{"compound": "Ti6TaVC4", "space_group": "Cm", "method": "SevenNet-0 (machine-learned potential)", "cell volume per atom [Å3/atom]": 13.1}
{"compound": "W2Si3C5", "space_group": "I-4m2", "method": "PET-OMAD-S (machine-learned potential)", "cell volume per atom [Å3/atom]": 11.3}
{"compound": "cadmium diphosphide", "space_group": "P21/c", "method": "GGA-PBE", "cell volume per atom [Å3/atom]": 24.1, "measured": "CdP2 (Pna21): volume = 23.07 Å³/atom (diffraction)"}
{"compound": "InAlO3", "space_group": "R3c", "system": "biaxial ε_∥ = +1.5%, (11-20) plane", "method": "PBE+D3", "cell volume per atom [Å3/atom]": 10.6}
{"compound": "Cd2ZnS2Se", "space_group": "Imm2", "method": "GGA-PBE", "cell volume per atom [Å3/atom]": 25.3}
{"compound": "indium oxide", "space_group": "P-3m1", "method": "LAK", "cell volume per atom [Å3/atom]": 12.8, "measured": "In2O3 (R-3c): volume = 12.61 Å³/atom (diffraction)"}
{"compound": "MnPtBi", "space_group": "P42/mmc", "method": "r²SCAN", "cell volume per atom [Å3/atom]": 22.3}
{"compound": "defect chalcopyrite cadmium gallium selenide", "space_group": "I-4", "method": "LDA", "cell volume per atom [Å3/atom]": 24.6, "measured": "volume = 25.28 Å³/atom (diffraction)"}
{"compound": "PdCo2NiO4", "space_group": "P2/m", "system": "-2.25% biaxial strain in the (100) plane", "method": "CHGNet 0.3.0 (machine-learned potential)", "cell volume per atom [Å3/atom]": 10.4}
{"compound": "SnSiO4", "space_group": "C2", "system": "[001] axis strained uniaxially by +3%", "method": "GGA-PBEsol", "cell volume per atom [Å3/atom]": 18.5}
{"compound": "LaScTa2O8", "space_group": "Cm", "system": "[001] axis strained uniaxially by +1.5%", "method": "GGA-PBEsol", "cell volume per atom [Å3/atom]": 13.4}
{"compound": "Si3GePd2", "space_group": "F222", "method": "r²SCAN", "cell volume per atom [Å3/atom]": 15.4}